DFT results

| compound | space group | case | functional | remark | result | measured |
|---|---|---|---|---|---|---|
| HfMoCN | P3m1, no. 156 | (11-20) surface, slab thickness = 7.4 Å | DFT (PBE) | - | density of states within about 0.2 eV of the Fermi level 0.533 states/eV per atom | - |
| Zn$_{2}$SSe | R3m, no. 160 | (11-20) surface, slab thickness = 7.8 Å | RPBE | - | electron affinity 3.47 eV | - |
| CaAgZn | C2/m | - | PET-OMat-S (machine-learned potential) | - | energy of formation -0.33 eV/atom | - |
| RuNiGe$_{2}$ | P2$_{1}$, no. 4 | (001) surface, slab thickness = 14.2 Å | DFT (PBEsol) | - | work function 4.55 eV | - |
| ZrC | - | slab cut parallel to the (001) plane, ≈9 Å thick, Zr → Hf substitution at the outermost Zr sites | DFT (PBEsol) | - | density of states within about 0.2 eV of the Fermi level 0.160 states/eV per atom | - |
| CdHgTe$_{2}$ | R3m, no. 160 | (11-20) surface, slab thickness = 4.7 Å | DFT (r2SCAN) | - | mean distance to the nearest neighbour 2.763 Å; distance between the film's outermost nuclei 2.846 Å; shortest distance between two atoms 2.760 Å | - |
| PtNi3Al4 | Cmmm | (100) surface, 8.7 Å film | DFT (PBEsol) | - | work function 4.33 eV | - |
| HfZrCN | R3m | (11-20) surface, 4.9 Å film | DFT (r2SCAN) | - | work function 3.23 eV | - |
| γ-CuBr | F-43m, no. 216 | (110) surface, slab thickness = 10.1 Å | DFT (r2SCAN) | - | surface energy 0.09 J/m2 | - |
| chalcopyrite AgGaS$_{2}$ | - | germanium-on-gallium substitution, 1 out of 8 | PBE+D3 | doubtful: it includes the strain energy of another functional's geometry | substitution energy 1.91 eV | - |
| α-cristobalite GeO2 | P41212 | Ga substituting for Ge, 25% Ga | revPBE | - | net spin moment of the cell 1 μB; largest spin moment on one atom 0.224 μB | - |
| Ni | - | slab cut parallel to the (111) plane, ≈12 Å thick, Ni → Fe substitution at the outermost Ni sites | DFT (PBE) | - | density of states within about 0.2 eV of the Fermi level 1.459 states/eV per atom; spin polarisation near the Fermi level -71.74 %; largest spin moment on one atom 2.590 μB | - |
| HgCdSTe | P3m1, no. 156 | (11-20) surface, slab thickness = 4.4 Å | hybrid DFT (HSE06) | - | electron affinity 3.48 eV | - |
| CaS | R-3m | P substituting for S, under +1.2% of biaxial strain in the (111) plane, 1 in 16 | DFT (PBE) | - | substitution energy 3.35 eV | - |
| Pt$_{2}$Al$_{3}$ | P-3m1, no. 164 | (10-10) surface, slab thickness = 3.6 Å | PET-OMAD-S (machine-learned potential) | - | surface energy 2.06 J/m2 | - |
| CoNiSi$_{4}$ | R-3m, no. 166 | - | revTPSS | - | density of states within about 0.4 eV of the Fermi level 0.185 states/eV per atom | - |
| rock-salt YN | Fm-3m | (001) surface, 22.1 Å film | DFT (r2SCAN) | - | computed smallest direct gap 0.566 eV | bulk YN (Fm-3m): smallest direct gap 1.45 eV (powder, optical absorption edge) |
| Sc$_{3}$Ga$_{2}$N$_{5}$ | C2/m, no. 12 | - | DFT (r2SCAN) | - | mean electronic relative permittivity 8.620 | - |
| InSb$_{3}$Te$_{6}$ | Cm, no. 8 | 2D sheet, 2-layer stack | PBE+D3(BJ) | - | cleavage energy 0.48 J/m2 | - |
| CuPt-ordered In2PAs | R3m | (11-20) surface, 4.2 Å film | DFT (r2SCAN) | - | electron affinity 3.49 eV | - |
| Sn3GeS6Se2 | P1 | - | DFT (r2SCAN) | - | volume 28.8 Å³/atom | - |
| CuMnAs | P4/nmm, no. 129 | (100) surface, slab thickness = 8.9 Å | MACE-MPA-0 (machine-learned potential) | not the ground state | surface energy 0.83 J/m2 | - |
| TiGeO$_{4}$ | Cmmm, no. 65 | (010) surface, slab thickness = 9.8 Å | DFT (PBE) | - | ionization energy 7.44 eV | - |
| HfSn4S10 | C2/m | - | DFT-LDA | doubtful: it includes the strain energy of another functional's geometry | energy of formation -0.73 eV/atom | - |
| InAl$_{2}$Sb$_{3}$ | P3m1, no. 156 | (11-20) surface, slab thickness = 8.8 Å | PW91 | - | ionization energy 4.66 eV | - |
| AlAg | R-3m, no. 166 | - | DFT (PBEsol) | - | density of states within about 0.4 eV of the Fermi level 0.362 states/eV per atom | - |
| TiVSi$_{4}$ | Amm2, no. 38 | manganese-on-vanadium substitution, 1 out of 6 | DFT (PBE) | - | lattice constant a 3.574 Å; lattice constant b 3.484 Å; lattice constant c 13.18 Å; mean distance from the doped site to its 10 nearest neighbours 2.575 Å; change in volume per atom -0.349 % | - |
| KMgSb | P6$_{3}$mc, no. 186 | arsenic-on-antimony substitution, 1 out of 8 | DFT (PBEsol) | - | lattice constant a 4.761 Å; lattice constant c 11.61 Å; mean distance from the doped site to its 3 nearest neighbours 2.632 Å; change in volume per atom -2.112 % | - |
| C14 TaMn$_{2}$ | - | magnesium-on-manganese substitution (site 1 of 2), 1 out of 24 | DFT (PBE) | - | density of states within about 0.4 eV of the Fermi level 1.289 states/eV per atom; spin polarisation near the Fermi level 2.51 %; net spin moment of the cell 8.489 μB; largest spin moment on one atom 0.866 μB | - |
| TaNbAs$_{4}$ | Cm, no. 8 | (010) surface, slab thickness = 5.1 Å | DFT (PBEsol) | - | work function 4.40 eV | - |
| Hf3ZrO8 | I-42m | Cu substituting for Hf (site 1 of 2), 1 in 6 | DFT (PBEsol) | - | net spin moment of the cell 1 μB; largest spin moment on one atom 0.350 μB | - |
| IrCoSi$_{2}$ | P2$_{1}$, no. 4 | (100) surface, slab thickness = 9.1 Å | DFT (PBEsol) | - | work function 4.85 eV | - |